Computed values

hexagonal diamond Si by LDA -> shear modulus (Hill average) 64.55 GPa, Young's modulus (Hill average) 158.4 GPa, energy relative to the R-3 structure -123.4 meV/atom; vs experiment: Si (Fd-3m): shear modulus 63.7 GPa (300 K, sqrt(C44(C11-C12)/2) from single-crystal constants); Si (diamond, Fd-3m): Young's modulus 160 GPa
tetragonal SnSi4Ge5 (space group I-4m2, tetragonal) by PET-OMAD-S (machine-learned potential) -> shear modulus (Hill average) 37.11 GPa, Young's modulus (Hill average) 94.44 GPa, elastic constant C11 127.2 GPa, elastic constant C12 30.24 GPa, elastic constant C13 50.45 GPa, elastic constant C33 105.4 GPa
Ba2PbSnO6 (space group Fm-3m) by r2SCAN (remark: doubtful) -> shear modulus (Hill average) 84.35 GPa, Young's modulus (Hill average) 206.5 GPa, elastic constant C11 246.6 GPa, elastic constant C12 63.63 GPa, elastic constant C44 79.89 GPa, Poisson's ratio (Hill average) 0.224
SiSn (space group F-43m) by PBEsol -> shear modulus (Hill average) 38.56 GPa, Young's modulus (Hill average) 95.74 GPa, elastic constant C11 98.39 GPa, elastic constant C12 43.42 GPa, elastic constant C44 48.38 GPa
rhombohedral BiSb3Pb4O14 (space group R-3m, rhombohedral) by MACE-MPA-0+D3(BJ) (machine-learned potential) -> shear modulus (Hill average) 57.24 GPa, Young's modulus (Hill average) 149.8 GPa, elastic constant C11 203.3 GPa, elastic constant C12 90.77 GPa, elastic constant C13 96.00 GPa, elastic constant C33 202.4 GPa
hexagonal Sn3Sb4 (tin antimonide) (space group P6_3/m, hexagonal) by PET-MAD-S 1.6 (machine-learned potential) -> shear modulus (Hill average) 5.48 GPa, Young's modulus (Hill average) 14.64 GPa, elastic constant C11 18.97 GPa, elastic constant C12 12.21 GPa, elastic constant C13 10.45 GPa, elastic constant C33 32.24 GPa
Cu2InScO4 (space group P-3m1), on the lattice of Cu2InAlO4 by PBE -> shear modulus (Hill average) 35.53 GPa, Young's modulus (Hill average) 100.4 GPa, elastic constant C11 249.1 GPa, elastic constant C12 119.3 GPa, elastic constant C13 150.0 GPa
rhombohedral Na2TaNbO6 (sodium tantalum niobium oxide) (space group R3, rhombohedral) by MACE-MPA-0 (machine-learned potential) -> shear modulus (Hill average) 57.72 GPa, Young's modulus (Hill average) 147.5 GPa, elastic constant C11 208.5 GPa, elastic constant C12 68.78 GPa, elastic constant C13 64.25 GPa, elastic constant C33 186.9 GPa
monoclinic Pt2PdNiSi4 (platinum palladium nickel silicide) (space group Pm, monoclinic) by MACE-MPA-0 (machine-learned potential) -> shear modulus (Hill average) 70.96 GPa, Young's modulus (Hill average) 187.1 GPa
tetragonal NbP (niobium phosphide) (space group I4_1md, tetragonal) by PBEsol -> shear modulus (Hill average) 111.6 GPa, Young's modulus (Hill average) 283.0 GPa, elastic constant C11 345.9 GPa, elastic constant C12 168.4 GPa, elastic constant C13 136.4 GPa, elastic constant C33 275.1 GPa; vs experiment: C11 350 GPa (tetragonal non-centrosymmetric, single crystal, 77 K, ultrasound pulse-echo), C33 280 GPa (tetragonal, 1.8 K, ultrasound pulse-echo with density)
trigonal SrSi2 (strontium silicide) (space group P-3m1, trigonal) by MACE-MPA-0 (machine-learned potential) -> shear modulus (Hill average) 35.89 GPa, Young's modulus (Hill average) 91.01 GPa, elastic constant C11 118.5 GPa, elastic constant C12 42.20 GPa, elastic constant C13 45.35 GPa, elastic constant C33 89.63 GPa
trigonal ScLuO3 (scandium lutetium oxide) (space group P-3m1, trigonal) by MACE-MPA-0 (machine-learned potential) -> shear modulus (Hill average) 38.73 GPa, Young's modulus (Hill average) 107.6 GPa, elastic constant C11 271.2 GPa, elastic constant C12 150.8 GPa, elastic constant C13 113.0 GPa, elastic constant C33 193.4 GPa
tetragonal Ba6ZrSnO2 (barium zirconium tin oxide) (space group P4/mmm, tetragonal) by SevenNet-0 (machine-learned potential) -> shear modulus (Hill average) 13.45 GPa, Young's modulus (Hill average) 36.28 GPa, elastic constant C11 58.85 GPa, elastic constant C12 29.38 GPa, elastic constant C13 31.01 GPa, elastic constant C33 58.90 GPa
orthorhombic HfTaTi2O8 (hafnium tantalum titanium oxide) (space group Cmmm, orthorhombic) by SevenNet-l3i5 (machine-learned potential) -> shear modulus (Hill average) 87.99 GPa, Young's modulus (Hill average) 230.6 GPa
monoclinic MgSe2O5 (space group C2/c, monoclinic) by SevenNet-l3i5 (machine-learned potential) -> shear modulus (Hill average) 23.96 GPa, Young's modulus (Hill average) 59.43 GPa, Poisson's ratio (Hill average) 0.240, longitudinal speed of sound in a polycrystal 4.263 km/s, transverse speed of sound in a polycrystal 2.493 km/s, elastic Debye temperature 340.5 K
rhombohedral HgZnTe2 (mercury zinc telluride) (space group R3m, rhombohedral) by Stillinger-Weber (force field) -> shear modulus (Hill average) 17.08 GPa, Young's modulus (Hill average) 45.81 GPa, elastic constant C11 78.10 GPa, elastic constant C12 38.28 GPa, elastic constant C13 32.93 GPa, elastic constant C33 69.39 GPa